Computed values

Within PBEsol, Au (Fm-3m) (at 6 GPa) is found to have a mean atomic volume of 16.5 Å^3/atom. As measured, Au (Fm-3m) at ambient pressure has a volume of 16.96 Å³/atom (diffraction).
Within PBEsol, Pt$_{3}$CoNi$_{8}$ (Pmmm) is found to have a mean atomic volume of 11.7 Å^3/atom.
Within PBE, rock-salt NaCl (Fm-3m) (at 2 GPa) is found to have a mean atomic volume of 21.6 Å^3/atom. Experimentally, NaCl (Fm-3m) at ambient pressure has a volume of 22.43 Å³/atom (298 K, diffraction).
HfTaCN (P3m1) was studied in PBE, where its ΔH$_{f}$ equals -0.71 eV per atom.
Within PET-MAD-S 1.6 (machine-learned potential), La$_{2}$AlRuO$_{6}$ (P4/mmm) (P = 3 GPa) is found to have a mean atomic volume of 11.4 Å^3/atom.
Within PBE, Ta2HfSi6 (C222) is found to have a computed E$_{g}$ of 0.00 eV.
SnO2 (P42/nmc) was studied in GW (G0W0@LDA), where its computed direct gap E$_{g}$,dir equals 2.503 eV. When SnO2 (rutile, P42/mnm) is measured, the band gap is 3.7 eV (0 K).
Within r2SCAN+D3(BJ)-ATM, SrCaTi$_{2}$O$_{6}$ (I$\bar{4}$2m) (-2.4% (001) biaxial strain) (remark: doubtful) is found to have an effective mass of electrons of 0.92 m0.